Simulation summary

Zn4TeSSe2 (P1) was studied in DFT-PBEsol, where its hole effective mass (harmonic mean over directions) equals 0.259 m₀ and its energy measured from that of the Pm ordering with an unlike-pair fraction of 62% equals -3.832 meV per atom.
keatite (SiO2) was studied in Vashishta (force field), where its atomic volume equals 13.6 A^3/atom. Measurements on it find a volume of 13.34 Å³/atom (diffraction).
RuCsRb2F6 (Fm-3m) was studied in HSE03, where its largest local spin magnetic moment μ_spin equals 0.872 Bohr magnetons.
Within DFT-HSE06, MoSc2O6 (I-42m) is found to have an elastic constant C33 of 266.5 GPa, an elastic constant C44 of 55.87 GPa, a ν_VRH of 0.332, a longitudinal sound velocity v_l (polycrystalline) of 7.444 km/s, a transverse elastic wave velocity in the polycrystal of 3.737 km/s and a Debye temperature derived from elastic moduli of 542.8 K.
Pb5SnS5Se (Pm) (-1% uniaxial strain along [100]) was studied in MS-PBEl, where its atomic volume equals 27.1 A^3/atom.
Within r2SCAN+SOC, TcPt3O6 (Cmmm) (-1.5% biaxial strain in the (010) plane) is found to have an atomic volume of 11.2 A^3/atom.
Within SG4, PtRaCl6 (R-3m) (+1.5% biaxial strain in the (0001) plane) is found to have an atomic volume of 27.0 A^3/atom.
Within DFT-HSE06, antiperovskite Sr3SnO (Pm-3m) is found to have a theoretical direct gap E_g,dir of 0.218 eV.
Mn2Au5 (C2/m) (spins ferromagnetic) was studied in DFT (LDA), where its electronic DOS in a window of about ±0.4 eV centered on the Fermi energy equals 0.454 states/eV per atom, its spin polarization ratio near the Fermi energy equals -32.57 % and its largest local spin magnetic moment μ_spin equals 3.692 Bohr magnetons.
VCd3 (Pm-3m) (-1.5% uniaxial strain along [110], other dimensions held) was studied in DFT-r2SCAN (remark: not the ground state), where its magnetization M equals 0.75 μB per atom.
HgCd7SeTe7 (Pmm2) was studied in DFT-PBEsol (remark: doubtful: the gap is so narrow that the bands may be inverted), where its electron band mass equals 0.03 m₀.
N (Immm) was studied in r2SCAN+D3(BJ), where its electron band mass equals 1.92 m₀.
CuRhNb4 (Cmmm) was studied in DFT-PBEsol (remark: doubtful: two programs disagree under PBEsol), where its refractive index at a wavelength of 589 nm equals 3.432.
Within WC+SOC, Cu2PdTe6 (P-31m) is found to have an electronic DOS in a window of about ±0.2 eV centered on the Fermi energy of 0.552 states/eV per atom.
Within PBE+U, NiLi6OF6 (I4/mmm) is found to have a magnetization M of 0.00 μB per atom.
Within PET-OMAD-S (machine-learned potential), La3GeS2 (C2/c) is found to have an atomic volume of 26.5 A^3/atom.